At the r2SCAN+SOC level, rock-salt scandium phosphide shows a volume of 18.8 Å³ per atom. Experimentally, it has a volume of 18.74 Å³/atom (diffraction). According to PBE+U, Cs2Co4Zn2O7 [No. 136] has a volume of 14.5 Å³ per atom. At the rVV10 level, fcc nickel shows a volume of 11.1 Å³ per atom. Experimentally, Ni (Fm-3m) has a volume of 10.94 Å³/atom (diffraction). At the LDA level, CuAu-ordered GaAlAs2 [P-4m2] shows a volume of 22.2 Å³ per atom. At the r2SCAN+rVV10 level, tolbachite (copper(II) chloride) shows a volume of 21.1 Å³ per atom. As measured, it has a volume of 21.92 Å³/atom (diffraction). At the PBE level, TiPtSi [No. 216] shows a volume of 17.2 Å³ per atom. According to PBEsol, MgSc2GeO6 [No. 14] (at 10 GPa) has a volume of 9.5 Å³ per atom. According to PBEsol, ZnB2CSi [No. 31] (+2.4% uniaxial strain along [100]) has a volume of 12.6 Å³ per atom. According to MACE-MPA-0 (machine-learned potential), In2GaAs2Sb [P-3m1] (-1.6% biaxial strain in the (0001) plane) has a volume of 23.4 Å³ per atom. At the PBE level, AgCuAl4 [No. 123] shows a volume of 17.9 Å³ per atom. According to Buckingham (force field), anatase (titanium dioxide) (-1.2% uniaxial strain along [001]) has a volume of 11.3 Å³ per atom. When unstrained TiO2 (I41/amd) is measured, the volume is 12.01 Å³/atom (diffraction). According to PET-OMat-S (machine-learned potential), WTiSi2 [No. 26] (-1.5% uniaxial strain along [010]) has a volume of 14.4 Å³ per atom. At the PBEsol level, Ce2YLuO6 [P3m1] shows a volume of 13.8 Å³ per atom. According to r2SCAN, SnGe [I-4m2] has a volume of 23.1 Å³ per atom. At the PBE+U level, NaCu3Cr2F12 [No. 65] shows a volume of 12.8 Å³ per atom. According to PBE, MgLuIn3Tl3 [No. 115] (-0.5% biaxial strain in the (001) plane) has a volume of 26.6 Å³ per atom.